According to r²SCAN, trigonal Ni₃PtS₆Tl₂ (P-3m1) has a volume of 20.5 Å³ per atom. At the r²SCAN level, CePuP2 (R-3m) shows a volume of 24.4 Å³ per atom. According to r2SCAN+rVV10, monoclinic Ba₈S₄Se₃ (C2/m) has a volume of 36.1 Å³ per atom. According to r2SCAN+U+rVV10, RbLiMnCl4 (P21/m) has a volume of 24.3 Å³ per atom. At the r2SCAN+rVV10 level, monoclinic Ba₄I₂SiTe (P2/m) shows a volume of 43.7 Å³ per atom. At the r²SCAN level, rhombohedral Ba₄In₃ (R-3m) shows a volume of 44.1 Å³ per atom. At the r²SCAN level, tetragonal CaPdY₂ (P4/mmm) shows a volume of 29.7 Å³ per atom. At the r²SCAN level, tetragonal AgLa₂Ni₂ (P4/mbm) shows a volume of 21.7 Å³ per atom. At the r²SCAN level, tetragonal MgPdPtZn (I-4m2) shows a volume of 14.7 Å³ per atom. According to r²SCAN, orthorhombic Au₃PdY₂ (Pmm2) has a volume of 21.6 Å³ per atom. At the r²SCAN level, monoclinic AlCu₄Zn (C2/m) shows a volume of 12.2 Å³ per atom. At the r²SCAN level, hexagonal PtScSi (P-6m2) shows a volume of 16.6 Å³ per atom. According to r²SCAN, tetragonal Ir₄O₂₄Sr₁₁ (I4₁/a) has a volume of 14.1 Å³ per atom. According to r²SCAN, rhombohedral NiSc₃Zn₈ (R3m) has a volume of 15.6 Å³ per atom. According to r²SCAN, rhombohedral AgF₈K₃Rb₄ (R-3m) has a volume of 19.8 Å³ per atom. According to r²SCAN, tetragonal NiPtRh₆ (P4/mmm) has a volume of 13.7 Å³ per atom. According to r²SCAN, monoclinic Au₂PdSr₂ (C2/m) has a volume of 26.6 Å³ per atom. At the r2SCAN+rVV10 level, GeIr2Se5 (P2/m) shows a volume of 21.3 Å³ per atom. According to r2SCAN+rVV10, monoclinic C₆H₁₈O₆OsP₃S₆ (C2/c) has a volume of 11.9 Å³ per atom. Experimentally, it has a volume of 12.77 Å³/atom (298 K, diffraction). At the r²SCAN level, orthorhombic Ni₅Si₂ (Cccm) shows a volume of 10.8 Å³ per atom. According to r²SCAN, orthorhombic AsGe₂Pd₈ (Immm) has a volume of 15.2 Å³ per atom. According to r2SCAN+rVV10, rhombohedral Cl₆CsInK₂ (R3) has a volume of 33.5 Å³ per atom. According to r²SCAN, CrMnAs2 (P-3m1) has a volume of 17.4 Å³ per atom. According to r²SCAN, YPd2CuAl4 (R-3m) has a volume of 16.7 Å³ per atom.